Q: What does vdW-DF give for ScAuTe2 [R-3m, No. 166] (lattice fixed to that of ScInTe2)?
A: The calculated energy gap is 0.0 eV.

Task: estimate the r²SCAN0 result for ZnCdHg4S2Se4 [Cm, No. 8].
Answer: calculated energy gap 1.4 eV

Q: What does AM05 give for Sn3Sb [I-42d, No. 122]?
A: The calculated energy gap is 0.0 eV.

Q: What does r²SCAN-L give for Ta2Au [C2/m, No. 12] (lattice fixed to that of V2Au)?
A: The calculated energy gap is 0.0 eV.

Q: What does HSE06+D3 give for ordered GaSe0.5S0.5 [P21/m, No. 11]?
A: The calculated energy gap is 2.2 eV.

Task: estimate the GW (G0W0 from PBE) result for LaYAl2O6 [R32, No. 155].
Answer: calculated energy gap 6.9 eV

Task: estimate the MS-PBEl result for Ta4AuC2P [P-6m2].
Answer: calculated energy gap 0.0 eV

Q: What does OFR2 give for VNbWRu3 [P4mm, No. 99] ((001) in-plane biaxial strain of -1.6%)?
A: The calculated energy gap is 0.0 eV.

In the lab, YNbO4 (C2/c) shows an optical gap of 4.4 eV (at an unstated temperature, from Tauc plots of transmittance, on a single crystal).
Q: What does HSE give for YNbO4 [P-4m2, No. 115]?
A: The calculated energy gap is 3.1 eV.

Q: What does PBEsol+DMFT give for MnAu2In [Pmmm]?
A: The calculated energy gap is 0.0 eV.

Task: estimate the HSE12s result for CoAl3 [P63/mmc, No. 194] (uniaxial strain ε = +0.75% along [0001]).
Answer: calculated energy gap 0.0 eV

Q: What does HSE give for Co5Al [P4/mmm, No. 123] (lattice fixed to that of Pt5Al)?
A: The calculated energy gap is 0.0 eV.

Measurements on unstrained TaP (I41md) find a band gap of 0 eV (metallic, no gap).
Task: estimate the r²SCAN result for TaP [I41md, No. 109] (uniaxial strain ε = -0.8% along [110]).
Answer: calculated energy gap 0.0 eV

Task: estimate the WC result for B4N3P [Amm2, No. 38].
Answer: calculated energy gap 0.5 eV

Q: What does r²SCAN+rVV10 give for Ba2MgB2O6 [R-3m]?
A: The calculated energy gap is 5.6 eV.

Task: estimate the HSE result for Ba2PbS3 [P-3m1, No. 164].
Answer: calculated energy gap 2.8 eV